Calculated properties

SCAN gives a nanosheet of SnGeBi2Sb2Te8 (remark: doubtful: it includes the strain energy of another functional's geometry) an energy of mixing from GeBiSbTe4 and SnBiSbTe4 as such sheets of 2.435 meV/atom.

HSE06@PBE predicts that MgPb4SnSe5S (Pm) has a calculated band gap of 0.45 eV.

r²SCAN predicts that a nanosheet of HfSTe (P3m1) (4L) has a calculated band gap of 0.00 eV.

GGA-PBEsol gives Y2Al2GeSi (Amm2) a lattice constant a of 5.692 Å, a lattice constant b of 4.008 Å, a lattice constant c of 10.26 Å, a density of 4.719 g/cm³, a mean distance to the nearest neighbour of 2.742 Å and a shortest distance between two atoms of 2.651 Å.

rSCAN gives Ba2AlNbO6 (P4/mmm) (remark: doubtful) a mean electron mass of 0.45 m_e.

r²SCAN+rVV10 predicts that the neutral oxygen vacancy (VO) (4-fold site) in indium germanate (In2Ge2O7) (Fd-3m) (44-atom host supercell, chemical potentials taken from the elemental phases) (remark: doubtful: it includes the strain energy of another functional's geometry) has a defect formation energy of 4.60 eV.

HSE06@PBE predicts that the GeSi2N4 (010) surface (P2_1/m) (thickness t = 7.4 Å) has a calculated band gap of 2.25 eV.

PET-OMat-S (machine-learned potential) gives vanadium-site hafnium (Hf_V) in scandium vanadium nitride (Sc2VN3) (P-3m1) (substitution level 1/4) a substitution energy of -1.90 eV.

GGA-PBE gives cubic cesium lead fluoride a bulk modulus of 39 GPa.

GGA-PBEsol gives the (11-20) surface of silicon carbide (SiC) (R-3m) (thickness t = 4.6 Å) a surface energy of 2.47 J/m2. In the lab, SiC (phase not stated) shows a mean surface energy of 2.8 J/m² (ceramic).

r²SCAN gives the (0001) surface of C40 VSi2 (P6222) (6.3 Å film) a density of states within about 0.2 eV of the Fermi level of 0.343 states/eV per atom, a spin polarisation near the Fermi level of -15.80 % and a largest spin moment on one atom of 1.322 μB.

HSE06@PBE predicts that the ferroelectric orthorhombic zirconia (100) surface (thickness t = 5.3 Å) has an ionization energy of 8.55 eV.

GGA-PBEsol predicts that the (100) surface of lanthanum palladium antimonide (LaPd2Sb2) (P4/nmm) (thickness t = 6.9 Å) has a mean distance to the nearest neighbour of 2.736 Å, a distance between the film's outermost nuclei of 5.282 Å and a shortest distance between two atoms of 2.542 Å.

PBEsol+D3(BJ) predicts that H substituting for O in Ge2N2O (Cmc21) (16.7% H) has a net spin moment of the cell of 0.999 μB and a largest spin moment on one atom of 0.175 μB.

GGA-PBE predicts that neutral interstitial oxygen (O_i) in niobium tungsten silicide (NbW2Si6) (C2/m) (27 atoms per supercell) has a density of states within about 0.4 eV of the Fermi level of 0.248 states/eV per atom.

optB88-vdW gives the GeAlAsSe (110) surface (P4/mmm) (thickness t = 8.2 Å) a density of states within about 0.2 eV of the Fermi level of 0.259 states/eV per atom.

GGA-PBEsol predicts that the (11-20) surface of Al2NP (P3m1) (8.6 Å film) has a calculated band gap of 1.08 eV.

HSE06@PBE gives a nanosheet of ordered GaSe0.75S0.25 (Cm) (2L) (remark: doubtful) an ionization energy of 5.88 eV.

GGA-PBE gives a neutral As vacancy in SrPd2As2 (I4/mmm) (25-atom cell, from the pure elements) a defect formation energy of 1.45 eV.

r²SCAN+D3(BJ) predicts that orthorhombic copper monotelluride has a lattice constant a of 3.235 Å, a lattice constant b of 3.961 Å, a lattice constant c of 7.015 Å, a density of 7.062 g/cm³, a mean distance to the nearest neighbour of 2.583 Å and a mean spacing of the layers of 7.015 Å. As measured, it has a = 3.154, b = 4.093, c = 6.962 Å (vulcanite, orthorhombic Pmmn, on the paper's own axes) and a density of 7.09 g/cm³ (orthorhombic, 298 K).

GGA-PBE gives intermetallic NiFe (P2/m) a volume of 11.3 Å³/atom. Experiment gives NiFe (P4/mmm) a volume of 11.49 Å³/atom (diffraction).

GGA-PBE predicts that Sc2InGa2N5 (Cm) has a volume of 11.2 Å³/atom.

PET-MAD-S 1.6 (machine-learned potential) predicts that intermetallic Ba4HgCdSn2 (R-3m) has a bulk modulus of 29 GPa.

HSE03 gives sulfur-site phosphorus (PS) (next to 1 Sn and 2 Zr) in a sheet of zirconium tin sulfide (ZrSn2S6) (with 8.33% phosphorus) a calculated widest gap near the Fermi level of 1.028 eV, a calculated gap between filled and empty levels of 1.028 eV, a net spin moment of the cell of 1 μB and a largest spin moment on one atom of 0.305 μB.